compound  space group  system  expt.  functional  remark  formation enthalpy [eV per atom]
TaZrTe4  P2/m  -  -  DFT (PBEsol)  doubtful: it includes the strain energy of another functional's geometry  -0.59
InAlGa2Sb4  Pmm2  -  -  PBE+D3(BJ)  doubtful: it includes the strain energy of another functional's geometry  -0.07
ordered WTe$_{0.75}$S$_{1.25}$  -  2D sheet  -  DFT (PBEsol)  -  -0.57
Al3In5Ga2As10  Pm  -  -  PET-MAD-S 1.6+D3(BJ) (machine-learned potential)  -  -0.43
orthorhombic yttrium scandium nitride (YSc$_{2}$N$_{3}$)  #71  -  -  DFT-LDA  -  -2.27
monoclinic Bi$_{5}$SbTe$_{9}$  #8  2D sheet, 1L  -  PBE+D3(BJ)  -  -0.12
monoclinic ruthenium cobalt platinum silicide (Ru$_{2}$CoPtSi$_{8}$)  #10  -  -  r2SCAN meta-GGA  doubtful: it includes the strain energy of another functional's geometry  -0.34
tetragonal hafnium tin oxide (HfSnO$_{4}$)  #141  -  -  MACE-MPA-0 (machine-learned potential)  -  -2.50
monoclinic ordered Al$_{0.5}$In$_{0.25}$Ga$_{0.25}$P$_{0.75}$As$_{0.25}$  #8  -  -  SevenNet-0 (machine-learned potential)  -  -0.45
SrSn2Pb  P4/mmm  -  -  SCAN  doubtful: it includes the strain energy of another functional's geometry  -0.43
trigonal Na$_{2}$TeO$_{3}$ (disodium tellurite)  #147  -  Na2TeO3 (P21/c): formation enthalpy -1003 kJ/mol  DFT-LDA  doubtful: it includes the strain energy of another functional's geometry  -1.70
hexagonal BN (boron nitride)  #187  2D sheet, 1L  -  DFT-LDA  -  -1.48
monoclinic ordered CaI$_{1.5}$Br$_{0.5}$  #12  -  -  r2SCAN meta-GGA  -  -2.09
HfSn2S4Se2  Cm  -  -  PET-OMAD-S+D3(BJ) (machine-learned potential)  -  -0.84
PdPtGe2  Pmn21  -  -  LAK  doubtful: it includes the strain energy of another functional's geometry  -0.35
cubic CsTlCl$_{3}$ (cesium thallium trichloride)  #225  -  -  PBEsol+D3  doubtful: it includes the strain energy of another functional's geometry  -1.65
rhombohedral ordered ScInAl$_{0.5}$Ga$_{1.5}$O$_{6}$  #146  -  -  revTPSS  doubtful: it includes the strain energy of another functional's geometry  -2.35
rhombohedral ordered AlAs$_{0.25}$Sb$_{0.75}$  #160  -  -  DFT (PBEsol)  -  -0.17
rhombohedral ordered ScGa$_{0.5}$Al$_{0.5}$O$_{3}$  #146  -  -  MACE-MPA-0+D3(BJ) (machine-learned potential)  -  -3.17
monoclinic ordered MoS$_{0.75}$Se$_{0.5}$Te$_{0.75}$  #8  -  -  r2SCAN+rVV10  doubtful: it includes the strain energy of another functional's geometry  -0.68
tetragonal cesium rubidium iodide (Cs$_{2}$RbI$_{3}$)  #139  -  -  PET-MAD-S 1.6 (machine-learned potential)  -  -1.89
tetragonal ordered Ba$_{0.5}$Ca$_{0.5}$Pd$_{2}$As$_{2}$  #139  -  -  MACE-MPA-0 (machine-learned potential)  -  -0.73
Zn2SnSiN4  Pc  -  -  PBE+D3  doubtful: it includes the strain energy of another functional's geometry  -0.40
orthorhombic indium gallium phosphide (InGa$_{2}$P$_{3}$)  #36  -  -  PET-MAD-S 1.6 (machine-learned potential)  -  -0.45
rhombohedral ordered InAl$_{0.5}$Ga$_{0.5}$O$_{3}$  #146  -  -  DFT (PBE)  doubtful: it includes the strain energy of another functional's geometry  -1.92
orthorhombic HfMo intermetallic  #65  -  -  DFT (PBE)  -  0.10
monoclinic ordered Sn$_{0.125}$Si$_{0.875}$  #12  -  -  DFT (PBEsol)  -  0.07
CaMgTe4  P21/c  -  -  DFT (PBEsol)  -  -0.77
rhombohedral ordered LiTa$_{0.5}$Nb$_{0.5}$O$_{3}$  #148  -  -  DFT (PBEsol)  -  -2.68
monoclinic ordered GeS$_{0.25}$Se$_{0.625}$Te$_{0.125}$  #6  -  -  rev-vdW-DF2  -  -0.25
MnP-type platinum monogermanide  #62  -  formation enthalpy -91 kJ/mol (by direct synthesis calorimetry)  DFT (PBEsol)  doubtful: it includes the strain energy of another functional's geometry  -0.50
monoclinic ordered BiSbSe$_{1.5}$Te$_{0.25}$S$_{1.25}$  #6  -  -  PBEsol+D3  doubtful: it includes the strain energy of another functional's geometry  -0.31